Experimentally, unstrained HfS3 (monoclinic P2_1/m, P21/m) has a highest zone-centre phonon of 524 cm⁻¹ (single crystal, 300 K, Raman). According to r2SCAN+D3(BJ), HfS3 in P2_1/m (+1.5% uniaxial strain parallel to [010]) (remark: without LO-TO splitting) has a maximum zone-center phonon frequency (no LO-TO splitting) of 534 1/cm. At the r2SCAN+D3(BJ)-ATM level, TlKO2 in P6_3/mmc (fixed KInO2 cell) (remark: without LO-TO splitting) shows a maximum zone-center phonon frequency (no LO-TO splitting) of 498 1/cm. According to PET-OMat-S (machine-learned potential), Ir2VW in P4/mmm (remark: without LO-TO splitting) has a maximum zone-center phonon frequency (no LO-TO splitting) of 272 1/cm. Experimentally, unstrained MoNiO4 (P2/c) has a highest zone-centre phonon of 852 cm⁻¹ (polycrystal, 295 K, Raman spectroscopy). At the MACE-MPA-0+D3(BJ) (machine-learned potential) level, wolframite-type MoNiO4 (biaxial ε_∥ = -1%, (001) plane) (remark: not the ground state; without LO-TO splitting) shows a maximum zone-center phonon frequency (no LO-TO splitting) of 825 1/cm. According to r2SCAN+D3(BJ), SnCdMgS3 in P3m1 (remark: without LO-TO splitting) has a maximum zone-center phonon frequency (no LO-TO splitting) of 303 1/cm. At the r2SCAN meta-GGA level, BaFCl in P4/nmm (on the lattice of EuFCl) (remark: without LO-TO splitting) shows a maximum zone-center phonon frequency (no LO-TO splitting) of 352 1/cm. At the EAM (force field) level, PtMo3 in P2/m (remark: doubtful: it relaxed to a cell whose proportions differ from the given one's by over 8%; without LO-TO splitting) shows a maximum zone-center phonon frequency (no LO-TO splitting) of 264 1/cm. According to r2SCAN+D3(BJ), AlPSiS in P3m1 (remark: without LO-TO splitting) has a maximum zone-center phonon frequency (no LO-TO splitting) of 536 1/cm. At the DFT-LDA level, AgIn2AsS2 in I-4m2 (at 4 GPa) (remark: without LO-TO splitting) shows a maximum zone-center phonon frequency (no LO-TO splitting) of 321 1/cm. According to GGA-PBEsol, Ca4P2ClI in R-3m (remark: without LO-TO splitting) has a maximum zone-center phonon frequency (no LO-TO splitting) of 313 1/cm. At the r2SCAN meta-GGA level, Na2HgBr2I2 in P1 (on the lattice of Ag2HgBr2I2) (remark: without LO-TO splitting) shows a maximum zone-center phonon frequency (no LO-TO splitting) of 194 1/cm. At the r2SCAN meta-GGA level, Li2CuGaF6 in C2/m (remark: without LO-TO splitting) shows a maximum zone-center phonon frequency (no LO-TO splitting) of 574 1/cm. According to r2SCAN meta-GGA, In4Cu2Ni in R-3m (biaxial ε_∥ = +2%, (0001) plane) (remark: without LO-TO splitting) has a maximum zone-center phonon frequency (no LO-TO splitting) of 246 1/cm. According to GGA-PBEsol, Ta2ZrC in Cmmm ((001) biaxial strain, ε_∥ = +2%, ε_⊥ = 0) (remark: without LO-TO splitting) has a maximum zone-center phonon frequency (no LO-TO splitting) of 735 1/cm. According to SOGGA, AlGa2N2As in P3m1 (remark: without LO-TO splitting) has a maximum zone-center phonon frequency (no LO-TO splitting) of 640 1/cm. At the GGA-PBEsol level, Ga2SiTe in I-42d (+2% uniaxial strain parallel to [001]) (remark: without LO-TO splitting) shows a maximum zone-center phonon frequency (no LO-TO splitting) of 399 1/cm. At the HSE06 hybrid DFT level, Ni2LaCaAs2 in P-3m1 (remark: without LO-TO splitting) shows a maximum zone-center phonon frequency (no LO-TO splitting) of 237 1/cm. According to HSE06 hybrid DFT, GaMnInF6 in P312 (remark: without LO-TO splitting) has a maximum zone-center phonon frequency (no LO-TO splitting) of 509 1/cm. At the HSE06 hybrid DFT level, SnFCl in P4/nmm (remark: without LO-TO splitting) shows a maximum zone-center phonon frequency (no LO-TO splitting) of 287 1/cm. According to r2SCAN meta-GGA, Ru3TaGe2 in P4/mmm (ε = +1.6% along [001], all other strain components zero) (remark: without LO-TO splitting) has a maximum zone-center phonon frequency (no LO-TO splitting) of 244 1/cm. Measurements on unstrained BeO (bromellite, P63mc) find a highest zone-centre phonon of 1097 cm⁻¹ (Raman). According to DFT-LDA, beta-BeO (ε = +4.5% along [100], all other strain components zero) (remark: without LO-TO splitting) has a maximum zone-center phonon frequency (no LO-TO splitting) of 961 1/cm. According to r2SCAN meta-GGA, ordered Hg0.75Zn0.25Te in Pm (-1.2% uniaxial strain parallel to [100]) (remark: without LO-TO splitting) has a maximum zone-center phonon frequency (no LO-TO splitting) of 170 1/cm. At the r2SCAN meta-GGA level, Ag2SrSiS3Se in P1 (remark: without LO-TO splitting) shows a maximum zone-center phonon frequency (no LO-TO splitting) of 512 1/cm. According to r2SCAN meta-GGA, ZnNi2Au in I-4m2 (fixed AuCu2Zn cell) (remark: without LO-TO splitting) has a maximum zone-center phonon frequency (no LO-TO splitting) of 190 1/cm. At the GGA-PBEsol level, Ba4AsBiO in I4mm (remark: without LO-TO splitting) shows a maximum zone-center phonon frequency (no LO-TO splitting) of 277 1/cm. At the r2SCAN meta-GGA level, HgTa5 in P4/mmm (remark: without LO-TO splitting) shows a maximum zone-center phonon frequency (no LO-TO splitting) of 157 1/cm. According to r2SCAN meta-GGA, ordered Sn0.2Ge0.8S0.4Se0.6 in R3m (remark: doubtful: it relaxed to a cell whose proportions differ from the given one's by over 8%; without LO-TO splitting) has a maximum zone-center phonon frequency (no LO-TO splitting) of 270 1/cm. According to r2SCAN meta-GGA, TiSiC2 in P-4m2 (-1% uniaxial strain parallel to [001]) (remark: without LO-TO splitting) has a maximum zone-center phonon frequency (no LO-TO splitting) of 824 1/cm. Measurements on InCuS2 (I-42d) at ambient pressure find a highest zone-centre phonon of 328 cm⁻¹ (infrared spectroscopy). According to r2SCAN meta-GGA, chalcopyrite InCuS2 (under 3 GPa pressure) (remark: without LO-TO splitting) has a maximum zone-center phonon frequency (no LO-TO splitting) of 338 1/cm. At the r2SCAN+D3(BJ) level, La2SeF2Cl2 in R-3m (ε = +2.4% along [1-100], all other strain components zero) (remark: without LO-TO splitting) shows a maximum zone-center phonon frequency (no LO-TO splitting) of 307 1/cm. According to WC, MgZn3Se4 in P-43m (remark: without LO-TO splitting) has a maximum zone-center phonon frequency (no LO-TO splitting) of 301 1/cm. At the PET-OMat-S+D3(BJ) (machine-learned potential) level, GaInS3 in Cmc2_1 (remark: without LO-TO splitting) shows a maximum zone-center phonon frequency (no LO-TO splitting) of 377 1/cm.